Simulation summary

NaAgSc2Te2Se2 (P4/mmm) was studied in DFT-PBEsol, where its electronic DOS in a window of about ±0.4 eV centered on the Fermi energy equals 0.282 states/eV per atom and its enthalpy of mixing ΔH_mix from the P4/mmm end members NaAgSc2Te4 and NaAgSc2Se4 equals 23.09 meV/atom.

NiCoTiSi6 (No. 107) was studied in PET-OMat-S (machine-learned potential), where its elastic constant C44 equals 92.34 GPa, its Voigt-Reuss-Hill Poisson ratio ν_VRH equals 0.284, its longitudinal wave velocity of the polycrystalline aggregate equals 7.313 km s⁻¹, its transverse elastic wave velocity in the polycrystal equals 4.019 km s⁻¹ and its elastic Debye temperature θD equals 550.2 K.

Within DFT-PBEsol, germanium substituting for indium (GeIn) in a sheet of InS (12.5% Ge) (remark: doubtful) is found to have a work function Φ of 4.57 eV.

Arsenic substituting for germanium (AsGe) (site 4 of 9) in ordered Ge0.9Si0.1 (No. 160) (1 in 36) was studied in DFT (LDA), where its length of lattice vector a equals 3.978 angstrom, its cell parameter along the c axis equals 48.34 angstrom, its average bond length at the dopant site (4 nearest neighbors) equals 2.470 angstrom and its relative change in volume per atom equals 0.895 %.

Al4CuRu (No. 97) was studied in DFT (LDA), where its electronic DOS in a window of about ±0.4 eV centered on the Fermi energy equals 0.492 states/eV per atom.

A (0 0 1)-oriented surface of FeB-type HfSi (5.2 Å film) was studied in PBE+SOC, where its work function Φ equals 4.16 eV.

The (010) surface of FeB-type TiSi (Pnma) (5.5 Å film) was studied in DFT-PBE, where its work function Φ equals 4.09 eV.

Within r2SCAN+rVV10, an atomically thin sheet of SnSb2Te4 (No. 166) (2 layers) is found to have an E_vac − E_VBM of 4.73 eV.

Within Stillinger-Weber (force field), ordered Cd0.6Zn0.4S (No. 8) is found to have a volume of 22.7 A^3/atom.

Neutral indium on the tellurium site (InTe) (next to 3 Ga) in ordered In0.5Ga0.5Te (No. 187) (32-atom cell, from the pure elements) was studied in MACE-MPA-0+D3(BJ) (machine-learned potential), where its ΔEf equals 1.52 eV.

ordered Si0.5Ge0.5 (No. 45) was studied in GFN1-xTB (tight binding), where its volume equals 21.3 A^3/atom.

Within DFT-PBE, the (0001) surface of dhcp Co (P63/mmc) (4.0 Å film) is found to have a magnetization M of 1.70 μB/atom.

Within DFT-r2SCAN, a (1 1 0)-oriented surface of PtRuNb2 (No. 123) (6.0 Å film) is found to have a work function Φ of 4.62 eV.

PbCs2GeI6 (No. 83) was studied in DFT-PBEsol, where its harmonic mean of the directional hole effective masses equals 0.155 m0.

The (100) surface of MoReNi4 (C2/m) (7.6 Å film) was studied in PET-OMat-S (machine-learned potential), where its surface energy equals 2.42 J/m2.

In2CaSi2 (No. 3) was studied in DFT-PBEsol, where its length of lattice vector a equals 4.347 angstrom, its unit cell dimension b equals 7.156 angstrom and its cell parameter along the c axis equals 4.360 angstrom.

Within WC, niobium substituting for molybdenum (NbMo) in ordered W0.5Mo0.5O3 (No. 38) (1 in 4) (remark: doubtful: it includes the strain energy of another functional's geometry) is found to have a substitution energy of -0.81 eV.

Within DFT (LDA), a neutral titanium vacancy defect (VTi) in TiZrBa2O6 (No. 225) (40-atom cell, from the pure elements) is found to have a ΔEf of 16.53 eV.

Within PET-OMat-S (machine-learned potential), Cd2HgZn5S8 (Pm) is found to have a transverse elastic wave velocity in the polycrystal of 2.301 km s⁻¹ and an elastic Debye temperature θD of 272.2 K.

A (1 1 0)-oriented surface of zinc-blende CdSe (8.6 Å film) was studied in RPBE, where its EA equals 4.09 eV. Experimentally, CdSe (P63mc) has an electron affinity of 4.95 eV (approximate value).

Si substituting for B in CaB2PtO6 (R-3) (12.5% Si) was studied in DFT-PBE, where its length of lattice vector a equals 4.880 angstrom, its cell parameter along the c axis equals 16.25 angstrom, its average bond length at the dopant site (3 nearest neighbors) equals 1.679 angstrom and its relative change in volume per atom equals 1.815 %.

Within optB88-vdW, an atomically thin sheet of Mo2W2STe7 (No. 6) (2 layers) is found to have an electronic DOS in a window of about ±0.2 eV centered on the Fermi energy of 0.303 states/eV per atom.

Within DFT-PBE, a (0001)-oriented surface of beta-Si3N4 (No. 176) (7.3 Å film) (remark: doubtful: it includes the strain energy of another functional's geometry) is found to have a surface energy of 2.68 J/m2. When Si3N4 (phase not stated) is measured, the mean surface energy is 1.8 J/m² (clean powder).

SnTiBiNaO6 (No. 146) was studied in DFT-HSE06, where its computed electronic band gap equals 3.50 eV.

IrNa2O3 (No. 12) was studied in DFT (LDA), where its electronic DOS in a window of about ±0.4 eV centered on the Fermi energy equals 0.547 states/eV per atom, its degree of spin polarisation around EF equals -23.46 % and its highest spin moment of any atom equals 0.434 μB. In experiments on it, the ordered moment is 0.22 μB (single crystal, for Ir, single-crystal neutron diffraction).

Within DFT-PBE, PdPtGe2 (No. 31) is found to have an enthalpy of formation of -0.47 eV/atom.

An atomically thin sheet of Bi2Sb4Te9 (No. 12) (2 layers) was studied in DFT (LDA), where its EA equals 4.61 eV.

ordered Al0.5Ga0.5As (No. 8) was studied in PBE+D3(BJ), where its computed electronic band gap equals 1.08 eV.

Within DFT (LDA), cadmium substituting for indium (CdIn) (11-fold site) in In3Ni2 (No. 164) (1 in 18) (remark: doubtful: it includes the strain energy of another functional's geometry) is found to have a substitution energy of 0.26 eV.

Within BLYP, a (1 0 0)-oriented surface of CdBaPF (No. 129) (4.3 Å film) is found to have a computed lowest direct bandgap of 1.155 eV.

Within PBE+D4, Al2CaSi2 (No. 164) (remark: doubtful: it includes the strain energy of another functional's geometry) is found to have an enthalpy of formation of -0.29 eV/atom.

Within DFT-r2SCAN, CuS2 (No. 58) is found to have an electronic DOS in a window of about ±0.4 eV centered on the Fermi energy of 0.425 states/eV per atom.